Simulation summary

[HSE06@PBE] WMoS4 (P-6m2, #187), at 1.5 GPa: calculated minimum direct band gap = 2.191 eV [experiment: WMoS4 (alloy, P63/mmc) at ambient pressure: smallest direct gap 1.92 eV (80 K, reflectance)]